First-principles data

Task: estimate the LDA result for In2GaAlAs2P2 [Pmm2] (1 + 1 superlattice).
Answer: volume 23.4 Å3/atom

Q: What does LDA give for LiSc [P4/nmm] (2 + 2 superlattice)?
A: The average DOS within approximately ±0.4 eV of the Fermi level is 1.197 states/eV per atom.

Task: estimate the RPBE result for Ga₂AlBP₄ [Pm].
Answer: enthalpy of formation -0.30 eV per atom

Q: What does PET-OMAD-S (machine-learned potential) give for ScInN2 [P3m1] (1 + 1 superlattice)?
A: The volume is 14.8 Å3/atom.

Q: What does PBE give for TcNi [P4/nmm] ((2,2) superlattice)?
A: The volume is 12.7 Å3/atom.

Task: estimate the rev-vdW-DF2 result for a sheet of GeBrI (two layers, turned 180°, I over I) (remark: doubtful).
Answer: IP 6.61 eV

Q: What does r2SCAN give for CaZrIr₄ [F4̄3m] ((1,1) superlattice) (remark: doubtful: it includes the strain energy of another functional's geometry)?
A: The enthalpy of formation is -0.64 eV per atom.

Task: estimate the rVV10 result for SnPbSSe [Pmn2₁] ((4,4) superlattice).
Answer: enthalpy of formation -0.57 eV per atom

Q: What does PBE give for VCrS4 [P2221] (2 + 2 superlattice)?
A: The total magnetic moment per atom is 0.50 μ_B/atom.

Q: What does PBE+D3(BJ) give for Ge₄S₄Se₃Te [P3m1]?
A: The mass per unit volume is 5.125 g/cm3, the mean NN distance is 2.513 Å, the cell parameter a is 3.504 Å, the lattice constant c is 23.87 Å and the average distance from Ge to its 6 nearest neighbors is 2.538 Å.

Task: estimate the HSE06@PBE result for an isolated sheet of ZrSSe (2L, θ = 180°, S atop Zr).
Answer: calculated electronic band gap 1.40 eV

Task: estimate the PBEsol result for Sc2TaVAl2As2 [Pm] (2 + 2 superlattice).
Answer: enthalpy of formation -0.46 eV per atom

Q: What does r2SCAN give for Pb3CdTe2Se2 [Cm] (1 + 1 superlattice)?
A: The average distance from Te to its 6 nearest neighbors is 3.191 Å and the average distance from Se to its 6 nearest neighbors is 3.059 Å.

Task: estimate the GFN1-xTB (tight binding) result for Pb3CdSe4 [C2/m].
Answer: volume 25.6 Å3/atom

Q: What does r2SCAN+rVV10 give for FeRuCo₃Ni₃ [P4̄m2] ((1,1) superlattice)?
A: The average DOS within approximately ±0.4 eV of the Fermi level is 0.731 states/eV per atom, the spin polarisation near the Fermi level is -43.16 % and the max. atomic spin moment m_s is 3.019 Bohr magnetons.

Q: What does r2SCAN give for LaYGe₄ [P6/mmm] ((2,2) superlattice)?
A: The volume is 22.9 Å3/atom.

Q: What does mBJ give for AlGaN₂ [P3m1] ((2,2) superlattice)?
A: The calculated electronic band gap is 3.83 eV.

Task: estimate the LDA result for an isolated sheet of TiS₂ (titanium disulfide) (2L, θ = 180°, S atop Ti).
Answer: workfunction 6.06 eV

Task: estimate the MACE-MPA-0 (machine-learned potential) result for YBiSc₂O₆ [P3̄m1] ((1,1) superlattice).
Answer: incompressibility 135 GPa

Q: What does r2SCAN+D3(BJ) give for an isolated sheet of SnSSe (bilayer, one layer rotated by 180°, S directly above S) (remark: doubtful)?
A: The IP is 6.13 eV.

Task: estimate the r2SCAN result for Sn₂Pb₂Se₂TeS [P4/mmm] ((3,3) superlattice).
Answer: volume 29.2 Å3/atom

Task: estimate the r2SCAN+rVV10 result for an isolated sheet of MoSe₂ (molybdenum diselenide) (2L, θ = 180°, Se atop Mo).
Answer: EA 4.07 eV

Q: What does PBEsol give for AlInGa₂Sb₄ [P3m1] ((1,1) superlattice)?
A: The enthalpy of formation is -0.08 eV per atom.

Q: What does PBE give for Ag2CuAuPd2Sn2 [Pm] (2 + 2 superlattice) (remark: doubtful: it includes the strain energy of another functional's geometry)?
A: The enthalpy of formation is -0.16 eV per atom.

Q: What does PBE+D3(BJ) give for a sheet of TaSSe (remark: doubtful)?
A: The workfunction is 5.68 eV.

Task: estimate the PET-OMat-S (machine-learned potential) result for Mn2CuCoSnGe [P3m1] (2 + 2 superlattice).
Answer: volume 14.2 Å3/atom

In the lab, Sc (Fm-3m) shows a volume of 23.41 Å³/atom (diffraction).
Task: estimate the CHGNet 0.3.0 (machine-learned potential) result for Sc (scandium) [Fm3̄m].
Answer: volume 24.7 Å3/atom

Task: estimate the PET-MAD-S 1.6 (machine-learned potential) result for In₄Al₂PNSb₄ [P4̄m2] ((1,1) superlattice).
Answer: incompressibility 58 GPa

Q: What does PBE+D3(BJ) give for MoReS2Te2 [Cm]?
A: The mass per unit volume is 8.341 g/cm3, the mean NN distance is 2.492 Å, the cell parameter a is 12.93 Å, the unit-cell parameter b is 3.267 Å, the lattice constant c is 5.736 Å and the lattice parameter β (conventional cell) is 98.66 degrees.

Q: What does PBE+D3(BJ) give for an isolated sheet of InGaTe₂ (bilayer, one layer rotated by 180°, Te directly above Te) (remark: doubtful)?
A: The IP is 5.07 eV.

Task: estimate the MACE-MPA-0 (machine-learned potential) result for MgScAu₆ [P6̄m2] ((1,1) superlattice).
Answer: Debye temperature from elastic wave velocities 185.3 K

Q: What does PET-OMAD-S+D3(BJ) (machine-learned potential) give for an isolated sheet of ScBiSe₂Te (bilayer, one layer rotated by 180°, Te over deeper-lying Se)?
A: The bilayer binding energy is 0.687 J/m2.